Simulation summary

When HfZrNi8As4 (Cmmm) (+2% biaxial strain in the (100) plane) is calculated with r²SCAN, the density of states within about 0.4 eV of the Fermi level is 0.704 states/eV per atom, the energy relative to the unstrained cell is 9.059 meV/atom and the mean in-plane stress, positive in tension is 5.643 GPa.
We ran LDA on B1 InSe (at 1.5 GPa) and found that its density of states within about 0.2 eV of the Fermi level is 0.451 states/eV per atom and its mean Fermi velocity is 9.390 10⁵ m/s.
When rhombohedral AsHSr (#160) (-0.75% biaxial strain in the (0001) plane) is calculated with vdW-DF-cx, the mean electron mass is 0.33 electron masses.
We ran GLLB-SC on orthorhombic AlAsO4 (#20) (-1% biaxial strain in the (001) plane) and found that its mean electron mass is 0.63 electron masses.
We ran GFN1-xTB (tight binding) on TaWMo2S8 (Cm) (-3.6% biaxial strain in the (100) plane) and found that its volume is 16.1 Å³ per atom.
We ran r²SCAN on orthorhombic Al4As3Ga4P5 (#25) and found that its calculated smallest direct gap is 1.776 eV.
When rhombohedral BSbTe (#166) is calculated with rVV10, the energy of formation is 0.56 eV per atom.
When cubic Hg3MnSe4 (#215) (spins alternating (111) planes) is calculated with PBEsol, the lattice constant a is 6.043 Å, the density is 7.319 g/cm³ and the mean distance to the nearest neighbour is 2.553 Å.
We ran MACE-MPA-0 (machine-learned potential) on hexagonal Al3NiOs2U3 (#189) and found that its elastic constant C44 is 63.82 GPa, its Poisson's ratio (Hill average) is 0.319, its longitudinal speed of sound in a polycrystal is 4.048 km/s, its transverse speed of sound in a polycrystal is 2.088 km/s and its elastic Debye temperature is 265.3 K.
When monoclinic Cs2Hg2Te3 (#12) (+1.5% shear strain between [100] and [010]) is calculated with HSE03, the calculated smallest direct gap is 0.803 eV.
We ran HSE06 on 87R-CSi (-1.2% biaxial strain in the (11-20) plane) and found that its strain normal to the (11-20) plane is 0.437 %.
When tetragonal Al2Mg6Sr (#123) (+1.5% biaxial strain in the (001) plane) is calculated with r²SCAN, the volume is 24.4 Å³ per atom.
When Cs3NaS4 (Immm) is calculated with SevenNet-l3i5 (machine-learned potential), the lowest optical phonon at the zone centre (negative if imaginary) is 41.48 cm⁻¹.
When Pd (Fm-3m) (+1.5% biaxial strain in the (111) plane, other dimensions held) is calculated with vdW-DF3-opt1, the calculated band gap is 0.00 eV. As measured, unstrained Pd (Fm-3m) has a band gap of 0 eV (a metal, no gap).
We ran PBEsol on B27 BFe and found that its bulk modulus is 317 GPa. Experimentally, it has a bulk modulus of 248 GPa (powder, X-ray diffraction in a diamond anvil cell to 24 GPa).
We ran PBEsol on monoclinic Mn3NaO6 (#12) and found that its energy of formation is -1.83 eV per atom.